Computed values

* F6HfSr (space group No. 225): r2SCAN meta-GGA (remark: without LO-TO splitting) maximum zone-center phonon frequency (no LO-TO splitting) 629 cm⁻¹
* Ga3P2As (space group Pmn21): DFT (PBEsol) cell volume per atom 20.9 A^3/atom
* SrPtH4 (space group Immm): r2SCAN meta-GGA cell volume per atom 12.3 A^3/atom
* Hf3ZrO8 (space group P1): DFT (PBEsol) relative permittivity εr (electronic contribution, averaged over directions) 5.040, zero-frequency electronic refractive index (directional average) 2.245
* ordered Si0.5Ge0.5 (space group No. 146): BLYP cell volume per atom 21.7 A^3/atom
* CuLaNiSi (space group No. 187), on the lattice of SrNiCuSi: rev-vdW-DF2 near-Fermi-level density of states (DOS, window half-width ≈ 0.2 eV) 0.727 states/eV per atom
* AgAlF6Tl2 (space group No. 225): HSE06 hybrid DFT lowest Γ-point phonon frequency excluding acoustic modes (imaginary reported as negative) 30.48 cm⁻¹
* MoSi2V3 (space group No. 65): PET-OMAD-S (machine-learned potential) enthalpy of formation -0.39 eV atom⁻¹
* Be5Pd (space group No. 216): DFT (PBEsol) cell volume per atom 8.8 A^3/atom
* PbSi3 (space group No. 156): HSE06 hybrid DFT near-Fermi-level density of states (DOS, window half-width ≈ 0.2 eV) 0.067 states/eV per atom
* ordered Sc0.75In0.25N (space group No. 221), at 5 GPa: DFT (PBEsol) calculated smallest valence-to-conduction band gap at the same k-point 0.628 eV
* Cu3IrMg2 (space group No. 166): DFT (PBEsol) basal-plane ρλ 11.47 10⁻¹⁶ Ω m², product of resistivity and electron mean free path along the c direction 13.96 10⁻¹⁶ Ω m², νH 0.316, aggregate compressional wave velocity VP 4.970 km/s, transverse wave speed cT in a polycrystalline solid 2.579 km/s, ΘD (elastic) 353.7 K
* NaAgTe (space group Cmme): r2SCAN meta-GGA (remark: doubtful: it relaxed to a cell whose proportions differ from the given one's by over 8%) enthalpy of formation -0.54 eV atom⁻¹
* Ba3GeO9Sn2 (space group No. 164), on the lattice of Ba3PbSn2O9: HSE06 hybrid DFT (remark: doubtful) calculated E_gap 0.94 eV
* InSScSe (space group No. 160): DFT (PBEsol) enthalpy of formation -1.24 eV atom⁻¹
* O8P2PbZr (space group No. 164): DFT (PBEsol) enthalpy of formation -2.52 eV atom⁻¹
* V3Al (space group P4/mmm): r2SCAN meta-GGA enthalpy of formation -0.19 eV atom⁻¹
* GaIr2Ta (space group No. 139): DFT (PBEsol) stiffness matrix element C13 211.0 GPa, stiffness matrix element C33 453.3 GPa, stiffness matrix element C44 81.36 GPa, νH 0.356, aggregate compressional wave velocity VP 4.726 km/s, transverse wave speed cT in a polycrystalline solid 2.232 km/s
* ordered Ba0.5Sr0.5Te (space group No. 160): DFT (PBEsol) calculated E_gap 1.57 eV
* geikielite (MgO3Ti), -3.6% uniaxial strain along [1-100], other dimensions held: AM05 strain-induced change in total energy 14.01 meV per atom, uniaxial stress σ (positive in tension) -12.38 GPa
* C4CaS4 (space group No. 141): r2SCAN meta-GGA enthalpy of formation -0.07 eV atom⁻¹
* PtSBr2 (space group P21/m): r2SCAN+rVV10 lattice parameter a 7.580 Å, cell length b 3.493 Å, c-axis length 7.623 Å, ρ 6.477 g/cc, average distance from each atom to its closest neighbor 2.335 Å, lattice parameter β (conventional cell) 100.6 degrees
* CaO, +1% biaxial strain in the (110) plane: PET-OMat-S+D3(BJ) (machine-learned potential) (remark: without LO-TO splitting) maximum zone-center phonon frequency (no LO-TO splitting) 274 cm⁻¹; vs expt.: unstrained CaO (Fm-3m): highest zone-centre phonon = 295 cm⁻¹ (infrared dielectric response)
* AgGeRhS4 (space group No. 74): DFT (PBEsol) hole effective mass (harmonic mean over directions) 0.602 m_0, Hill shear modulus 39.73 GPa, Young's modulus (Voigt–Reuss–Hill average) 105.3 GPa, νH 0.325, aggregate compressional wave velocity VP 5.362 km/s